Simulation summary

Li5NbO5 (C2/m, no. 12) / SevenNet-l3i5 (machine-learned potential) (remark: without LO-TO splitting) / ω_max(Γ): 697 1/cm
SnO2 (P6_422, no. 181) / PBEsol+D3 / average volume per atom: 22 A^3/atom [experiment: SnO2 (P42/mnm): volume = 11.92 Å³/atom (diffraction)]
ZnSiN2 (P3m1, no. 156), +3.6% biaxial strain parallel to (0001), zero out-of-plane strain / DFT (PBEsol) / strain energy E_s: 34.36 meV per atom / mean in-plane stress (negative in compression): 13.75 GPa
TaNbP2 (Pmm2), -3% biaxial strain in the (001) plane / DFT (PBEsol) / longest P–neighbour distance in the first coordination sphere: 2.500 Å / strain along the (001) plane normal: 3.125 %
TiSn2S2Se4 (P3m1, no. 156), +1% [11-20] uniaxial strain / HSEsol (remark: doubtful: the step to a band edge, which was taken from another method's bands, may not hold here) / theoretical bandgap: 0.5 eV
Al2O3 (R-3, no. 148), -1.5% equibiaxial strain in (0001) / DFT (PBE) / lattice parameter a: 4.777 Å / unit-cell parameter c: 13.65 Å / density: 3.766 g/cm3 / average nearest-neighbor distance: 1.848 Å / shortest O nearest-neighbour distance: 1.830 Å / longest O–neighbour distance in the first coordination sphere: 2.011 Å [experiment: unstrained Al2O3 (phase not stated): density = 4 g/cm³ (300 K)]
NiO, atomically thin sheet / DFT (PBEsol) / net magnetic moment μ: 0.5 μB per atom
GeSi3C3Sn (P3m1) / DFT (PBE) / density of electronic states g(E) within roughly 0.2 eV on either side of the Fermi level: 0.131 states/eV per atom
ordered Ta0.5Nb0.5Bi (Imm2, no. 44) / PW91 / B_0: 113 GPa
SbBP2 (P3m1, no. 156) / PET-MAD-S 1.6 (machine-learned potential) / softest optical mode frequency at q = 0 (negative if unstable): 140.4 1/cm
CoSi2 (Cmce, no. 64) / AM05 / theoretical bandgap: 0.0 eV
BiSbSe3, sheet / WC (remark: doubtful) / ionisation energy: 5.9 eV
2H-CuGaO2 (P6_3/mmc, no. 194), +1.5% equibiaxial strain in (0001) / DFT (PBE) (remark: doubtful) / directionally averaged hole effective mass (harmonic mean): 3.402 m_e
Li3TaAs2Cl2 (Fmm2, no. 42), P = 3 GPa / DFT (PBEsol) / lattice parameter a: 7.026 Å / b-axis length: 10.63 Å / unit-cell parameter c: 7.190 Å / density: 5.225 g/cm3 / average nearest-neighbor distance: 2.485 Å / average Ta-site bond length (7 nearest neighbors): 2.629 Å
kesterite-type Cu2ZnSnS4, -3% strain along [001], no Poisson relaxation / DFT (PBEsol) / average nearest-neighbor distance: 2.279 Å / shortest Sn nearest-neighbour distance: 2.424 Å / longest Sn–neighbour distance in the first coordination sphere: 2.424 Å
ordered Cd0.5Zn0.5WO4 (P2, no. 3) / DFT (PBE) (remark: doubtful: it includes the strain energy of another functional's geometry) / ΔH_f: -1.9 eV atom⁻¹
Sn2Si6C7Ge (P3m1, no. 156) / DFT (PBEsol) / lattice parameter a: 3.257 Å / unit-cell parameter c: 22.13 Å / density: 4.595 g/cm3 / average nearest-neighbor distance: 1.948 Å
TiSSe, atomically thin sheet / rSCAN / ionisation energy: 6.5 eV
wurtzite BeTe (P6_3mc, no. 186) / PBE0 / theoretical minimum direct band gap: 4.164 eV [experiment: BeTe (F-43m): smallest direct gap = 4.1 eV (298 K)]
VNbO4 (Cmmm), at 10 GPa / DFT (PBEsol) / density of electronic states g(E) within roughly 0.2 eV on either side of the Fermi level: 0.541 states/eV per atom / spin polarization P close to the Fermi level: 80.69 %
corundum-type Ga2O3, -3% equibiaxial strain in (0001) / optB88-vdW / theoretical minimum direct band gap: 3.215 eV [experiment: unstrained Ga2O3 (corundum, R-3c): smallest direct gap = 5.32 eV]
ordered AlP0.5As0.5 (Pmn2_1, no. 31) / DFT (PBEsol) / directionally averaged hole effective mass (harmonic mean): 0.339 m_e / arithmetic mean of the Voigt and Reuss shear moduli: 40.88 GPa / Young's modulus (Voigt–Reuss–Hill average): 104.7 GPa / Poisson's ratio from the Hill-averaged bulk and shear moduli: 0.280 / Vickers hardness H_V from an empirical formula: 6.173 GPa
ordered Cd0.5Zn0.5S0.5Se0.5 (P3m1, no. 156) / Stillinger-Weber (force field) / softest optical mode frequency at q = 0 (negative if unstable): 93.66 1/cm
Sb2Ba2CuO6 (I4/mmm, no. 139) / vdW-DF-C09 / average volume per atom: 16 A^3/atom